Simulation summary

crystal & symmetry & system & experimental value & functional & remark & result \\
\hline
BaCaTi2O6 & P4/mmm & - & - & optB86b-vdW & doubtful & harmonic mean of the directional hole effective masses 1.225 m_0 \\
GaInO3 & Cm & -3% uniaxial strain parallel to [010] & - & PBE+D3 & doubtful & harmonic mean of the directional hole effective masses 2.402 m_0 \\
Sn2Si3C5 & R3m & ε_biax = +2% in the (10-10) plane & - & PBEsol & - & harmonic mean of the directional hole effective masses 0.454 m_0; ΔE vs. the undeformed cell 12.45 meV per atom; avg. in-plane stress (+ = tension) 7.813 GPa \\
Bi2Mg2Ca & P-3m1 & ε_biax = -0.5% in the (0001) plane & unstrained Bi2Mg2Ca (P-3m1): hole mass 0.46 m_e (single crystal, density-of-states mass from room-temperature Seebeck and Hall data) & PBE & - & harmonic mean of the directional hole effective masses 0.111 m_0 \\
GaAl3As4 & Cm & +1.5% shear strain between [001] and [010] & - & LDA & - & harmonic mean of the directional hole effective masses 0.230 m_0; ΔE vs. the undeformed cell 0.652 meV per atom; tangential stress 0.621 GPa \\
BaSrZr2O6 & Pmm2 & -1.5% biaxial strain in the (001) plane & - & r2SCAN & doubtful & harmonic mean of the directional hole effective masses 1.346 m_0 \\
AlScO3 & Cm & -3.6% uniaxial strain parallel to [001] & - & PBE & - & harmonic mean of the directional hole effective masses 2.626 m_0 \\
SnGe2SiO8 & Cmm2 & ε_biax = +1% in the (001) plane & - & vdW-DF-cx & - & harmonic mean of the directional hole effective masses 1.440 m_0 \\